Computed values

compound  space group  system  theory  remark  result  experiment
La2FeCoSi2  P-4m2  -  PBEsol  -  volume 19 Å³ per atom  -
LiSnSb  Cmc21  at the lattice parameters of LiZnSb  PBE  -  calculated band gap 0.0 eV  -
Li2BiNbS6  R-3  -  PBEsol  -  volume 21 Å³ per atom  -
Ta2NbWMo2  Cmm2  ε_biax = -1% in the (100) plane  r²SCAN  -  volume 17 Å³ per atom  -
RbNa2CoO3  Pmmn  -  r²SCAN  -  largest spin moment on one atom 2.790 μB  -
Sn5MgO6  P4mm  -  LAK  -  mean electron effective mass 0.38 electron masses  -
In3Ga4N7  R3m  -  PBEsol  -  volume 13 Å³ per atom  -
TiSnSe4  -  ultrathin sheet, under an in-plane biaxial strain of +3.2%  SevenNet-l3i5 (machine-learned potential)  -  energy relative to the unstrained cell 14.39 meV/atom; mean in-plane stress, positive in tension 1.629 N/m  -
Ca3CTe  Pm-3m  [001] axis strained uniaxially by -1.5%  PET-MAD-S 1.6 (machine-learned potential)  -  energy relative to the unstrained cell 1.886 meV/atom; uniaxial stress, positive in tension -1.647 GPa  -
β-cristobalite SiO2  I-42d  -  WC  -  volume 14 Å³ per atom  SiO2 (P3121): volume = 12.62 Å³/atom (diffraction)
B2AsSb  P3m1  -  WC  -  bulk modulus 111 GPa  -
Mn2PdCdSb2  Pm  -  vdW-DF2  doubtful: the cells may differ in a second way, such as a distortion that only some of them made, so their differences needn't come from the stated change  formation energy 0.0 eV per atom  -
Hf4CN  P2/c  -  PBE  -  mean distance from the Hf site to its 3 nearest neighbours 2.255 Å  -
alpha-B  R-3m  -  PBEsol  -  calculated smallest direct gap 1.664 eV  B (amorphous): smallest direct gap = 1.38 eV (film, from spectral dependence of imaginary permittivity, optical constants)
WMoS2Se2  P-6m2  -  LDA (VWN)  -  calculated smallest direct gap 0.714 eV  WMoS2Se2 (alloy, P63/mmc): optical gap = 1.74 eV (nanostructure, UV-Vis absorbance)
CoNi3Si4  Pm  -  PET-OMat-S (machine-learned potential)  -  formation energy -0.5 eV per atom  -